When the (010) facet of monoclinic intermetallic Cu2NiSn (P21/m, no. 11) (8.6 Å film) is calculated with AM05, the calculated band gap is 0.00 eV.
When undoped YNbO4 (monoclinic fergusonite, C2/c) is measured, the band gap is 4.56 eV (powder, 300 K, diffuse reflectance). We ran DFT-LDA on Ta substituting for Nb in fergusonite YNbO4 (C2/c) (1 in 4) and found that its calculated widest gap near the Fermi level is 3.556 eV and its calculated gap between filled and empty levels is 3.556 eV.
We ran DFT (PBE) on the (11-20) facet of trigonal TaNbC (tantalum niobium carbide) (P3m1, no. 156) (7.8 Å film) (remark: doubtful: it includes the strain energy of another functional's geometry) and found that its surface energy is 3.23 J/m2.
When C substituting for N (site 2 of 6) in AlInN2 (P3m1) (1 in 24) is calculated with PBE+D3(BJ) (remark: doubtful), the substitution energy is 3.19 eV.